First-principles data

## ordered Zn$_{0.875}$Hg$_{0.125}$Se$_{0.875}$Te$_{0.125}$ in P3m1, -2% uniaxial strain along [0001]
HSE06 results
lattice parameter a: 4.124 Å
cell length c: 26.48 Å
density: 5.700 g cm⁻³
average nearest-neighbor distance: 2.475 Å
shortest Zn–X distance (X in the first shell): 2.442 Å
maximum first-shell Zn–neighbour separation r$_{max}$: 2.631 Å

## CoFe in Cmme
PBEsol results
lattice parameter a: 2.774 Å
b-axis length: 3.959 Å
cell length c: 7.902 Å
density: 8.784 g cm⁻³
average nearest-neighbor distance: 2.405 Å
shortest Fe–X distance (X in the first shell): 2.405 Å
expt.: CoFe (wairauite, Pm-3m): density 8.23 g/cm³ (calculated from X-ray cell)

## Ba$_{2}$Pt$_{3}$CuSn$_{4}$ in P$\bar{4}$m2
r2SCAN results
lattice parameter a: 4.751 Å
cell length c: 10.68 Å
density: 9.638 g cm⁻³
average nearest-neighbor distance: 2.875 Å
shortest Sn–X distance (X in the first shell): 2.698 Å
maximum first-shell Sn–neighbour separation r$_{max}$: 2.726 Å

## WRu$_{3}$O$_{8}$ in C2/m, at 5 GPa
PBEsol results
lattice parameter a: 9.435 Å
b-axis length: 5.609 Å
cell length c: 4.709 Å
density: 8.197 g cm⁻³
average nearest-neighbor distance: 1.932 Å
average W-site bond length (6 nearest neighbors): 1.930 Å

## BaHfV2O8 in P-3m1
r2SCAN results
lattice parameter a: 5.610 Å
cell length c: 7.281 Å
density: 4.566 g cm⁻³
average nearest-neighbor distance: 1.823 Å

## L10 TiRh, -1% biaxial strain in the (001) plane
r2SCAN results
lattice parameter a: 2.912 Å
cell length c: 3.455 Å
density: 8.548 g cm⁻³
average nearest-neighbor distance: 2.687 Å
shortest Ti–X distance (X in the first shell): 2.687 Å
maximum first-shell Ti–neighbour separation r$_{max}$: 2.912 Å
expt.: unstrained TiRh (CuAu type, P4/mmm): a = 4.173 Å; unstrained TiRh (phase not stated): density 8.31 g/cm³

## Pd5Al3 in Cmmm
r2SCAN results
lattice parameter a: 7.212 Å
b-axis length: 8.052 Å
cell length c: 3.950 Å
density: 8.876 g cm⁻³
average nearest-neighbor distance: 2.593 Å
expt.: Pd5Al3 (Pbam): density 9.073 g/cm³ (X-ray)

## C2H7N3O2 in P-1, +1.2% biaxial strain in the (010) plane
HSE06+D3 results
lattice parameter a: 4.316 Å
b-axis length: 6.197 Å
cell length c: 8.592 Å
density: 1.584 g cm⁻³
average nearest-neighbor distance: 1.125 Å
shortest C–X distance (X in the first shell): 1.088 Å
expt.: C2H7N3O2 (P-1): a = 4.345, b = 6.295, c = 8.543 Å (single crystal, 293 K, single-crystal X-ray diffraction, on the paper's own axes)

## Cu$_{3}$As$_{2}$O$_{8}$ in P$\bar{1}$, -0.75% uniaxial strain along [100]
HSE06 results
remark: not the ground state
lattice parameter a: 5.036 Å
b-axis length: 5.627 Å
cell length c: 6.383 Å
density: 4.890 g cm⁻³
average nearest-neighbor distance: 1.736 Å
shortest As–X distance (X in the first shell): 1.656 Å
expt.: unstrained Cu3As2O8 (lammerite, P21/c): density 5.18 g/cm³

## TaNb2SiC4 in P3m1, P3m1 order with 40% unlike pairs
r2SCAN results
lattice parameter a: 3.296 Å
cell length c: 11.23 Å
density: 6.959 g cm⁻³
average nearest-neighbor distance: 2.014 Å

## Sr$_{2}$GaP$_{2}$O$_{8}$F$_{2}$ in P2$_{1}$/c, -0.75% biaxial strain in the (001) plane
r2SCAN results
lattice parameter a: 8.088 Å
b-axis length: 7.241 Å
cell length c: 13.56 Å
density: 4.124 g cm⁻³
average nearest-neighbor distance: 1.725 Å
shortest Ga–X distance (X in the first shell): 1.877 Å

## Cu$_{2}$CdIn$_{2}$Se$_{5}$ in Cm, +1.6% biaxial strain in the (001) plane
r2SCAN results
lattice parameter a: 22.00 Å
b-axis length: 4.229 Å
cell length c: 5.733 Å
density: 5.585 g cm⁻³
average nearest-neighbor distance: 2.487 Å
shortest In–X distance (X in the first shell): 2.597 Å

## ordered Hf$_{0.5}$Zr$_{1.5}$MoGe$_{2}$ in Amm2
r2SCAN results
lattice parameter a: 3.816 Å
b-axis length: 9.641 Å
cell length c: 9.632 Å
density: 8.758 g cm⁻³
average nearest-neighbor distance: 2.617 Å

## rock-salt KBr in Fm$\bar{3}$m, +3% uniaxial strain along [111]
PBEsol results
lattice parameter a: 6.578 Å
density: 2.780 g cm⁻³
average nearest-neighbor distance: 3.289 Å
shortest Br–X distance (X in the first shell): 3.289 Å
maximum first-shell Br–neighbour separation r$_{max}$: 3.289 Å
average transverse strain: -1.032 %
expt.: unstrained KBr (NaCl type, Fm-3m): density 2.75 g/cm³ (293 K, X-ray); unstrained KBr (cubic, Fm-3m): a = 6.57 Å

## Zr$_{3}$W$_{3}$C$_{5}$ in Cm, -1% biaxial strain in the (001) plane
r2SCAN results
lattice parameter a: 5.470 Å
b-axis length: 9.458 Å
cell length c: 5.580 Å
density: 10.79 g cm⁻³
average nearest-neighbor distance: 2.121 Å
shortest C–X distance (X in the first shell): 2.045 Å

## Zr$_{2}$Ti$_{3}$Ge$_{4}$ in P2$_{1}$/c, at 4 GPa
r2SCAN results
lattice parameter a: 6.886 Å
b-axis length: 6.873 Å
cell length c: 6.718 Å
density: 6.845 g cm⁻³
average nearest-neighbor distance: 2.577 Å
shortest Ti–X distance (X in the first shell): 2.518 Å

## CH7N3O3 in P21/c
HSE06+D3 results
lattice parameter a: 3.712 Å
b-axis length: 11.36 Å
cell length c: 11.16 Å
density: 1.559 g cm⁻³
average nearest-neighbor distance: 1.108 Å
conventional unit cell angle β: 99.31 degrees

## MoNi$_{7}$ in Fm$\bar{3}$m
PBEsol results
lattice parameter a: 7.051 Å
density: 9.603 g cm⁻³
average nearest-neighbor distance: 2.493 Å

## MgMnSn in P4/nmm, spins ferromagnetic
PBEsol results
lattice parameter a: 4.092 Å
cell length c: 6.687 Å
density: 5.871 g cm⁻³
average nearest-neighbor distance: 2.739 Å

## Ag$_{2}$F$_{3}$ in R$\bar{3}$c, started as R-3c
r2SCAN results
lattice parameter a: 6.021 Å
density: 6.310 g cm⁻³
average nearest-neighbor distance: 2.217 Å
shortest interatomic distance involving Ag: 2.188 Å

## Fe$_{6}$Si in R$\bar{3}$m, spins ferromagnetic
r2SCAN results
lattice parameter a: 4.020 Å
cell length c: 17.17 Å
density: 7.529 g cm⁻³
average nearest-neighbor distance: 2.432 Å

## Ge3S2Te4 in P3m1, at 1 GPa
r²SCAN+rVV10 results
lattice parameter a: 3.647 Å
cell length c: 19.15 Å
density: 5.964 g cm⁻³
average nearest-neighbor distance: 2.651 Å
shortest Ge–X distance (X in the first shell): 2.483 Å
maximum first-shell Ge–neighbour separation r$_{max}$: 2.782 Å

## Gd$_{2}$CN$_{2}$O$_{2}$ in P$\bar{3}$m1, -0.8% biaxial strain in the (0001) plane
PBEsol results
lattice parameter a: 3.724 Å
cell length c: 8.219 Å
density: 6.500 g cm⁻³
average nearest-neighbor distance: 1.810 Å
shortest Gd–X distance (X in the first shell): 2.242 Å
maximum first-shell Gd–neighbour separation r$_{max}$: 2.567 Å
expt.: unstrained Gd2CN2O2 (P-3m1): a = 3.781 Å (powder X-ray diffraction)

## MnFeCo$_{3}$Ni$_{3}$ in Cccm
r2SCAN results
lattice parameter a: 6.890 Å
b-axis length: 7.224 Å
cell length c: 7.187 Å
density: 8.609 g cm⁻³
average nearest-neighbor distance: 2.476 Å
shortest Fe–X distance (X in the first shell): 2.487 Å

## CBr$_{3}$F in Pnma, at 3 GPa
r²SCAN+D3(BJ) results
lattice parameter a: 7.815 Å
b-axis length: 9.171 Å
cell length c: 6.074 Å
density: 4.131 g cm⁻³
average nearest-neighbor distance: 1.693 Å
shortest F–X distance (X in the first shell): 1.340 Å
expt.: CBr3F (Pnma): a = 8.493, b = 9.644, c = 6.227 Å (1.5 K, powder neutron diffraction, on the paper's own axes)

## ordered Hf$_{0.125}$Ti$_{0.875}$O$_{2}$ in P1, -1% uniaxial strain along [001]
r2SCAN results
lattice parameter a: 5.213 Å
b-axis length: 5.513 Å
cell length c: 9.188 Å
density: 4.840 g cm⁻³
average nearest-neighbor distance: 1.897 Å
shortest Ti–X distance (X in the first shell): 1.852 Å

## ordered ZnSn$_{0.75}$Si$_{0.25}$P$_{2}$ in C2
HSE06 results
lattice parameter a: 7.914 Å
b-axis length: 11.12 Å
cell length c: 7.919 Å
density: 4.257 g cm⁻³
average nearest-neighbor distance: 2.364 Å
conventional unit cell angle β: 90.00 degrees

## Ti$_{4}$Mo$_{3}$ in Cm, -2% biaxial strain in the (010) plane
r2SCAN results
lattice parameter a: 9.837 Å
b-axis length: 3.224 Å
cell length c: 7.046 Å
density: 7.212 g cm⁻³
average nearest-neighbor distance: 2.645 Å
shortest Mo–X distance (X in the first shell): 2.584 Å

## CFN in Imm2
r²SCAN+D3(BJ) results
remark: doubtful
lattice parameter a: 4.139 Å
b-axis length: 4.319 Å

## MoCoNi$_{2}$Si$_{5}$ in Imm2, +2% biaxial strain in the (100) plane
r2SCAN results
lattice parameter a: 3.734 Å
b-axis length: 3.865 Å
cell length c: 17.01 Å
density: 5.583 g cm⁻³
average nearest-neighbor distance: 2.332 Å
shortest Co–X distance (X in the first shell): 2.291 Å

## MnIrZn$_{4}$ in C2/m
r2SCAN results
lattice parameter a: 9.020 Å
b-axis length: 4.236 Å
cell length c: 5.338 Å
density: 10.26 g cm⁻³
average nearest-neighbor distance: 2.494 Å
conventional unit cell angle β: 126.2 degrees

## Y$_{2}$Pt$_{3}$PdAl$_{2}$ in P3m1
r2SCAN results
lattice parameter a: 4.317 Å
cell length c: 9.254 Å
density: 10.27 g cm⁻³
average nearest-neighbor distance: 2.680 Å
shortest Pd–X distance (X in the first shell): 2.626 Å
maximum first-shell Pd–neighbour separation r$_{max}$: 3.092 Å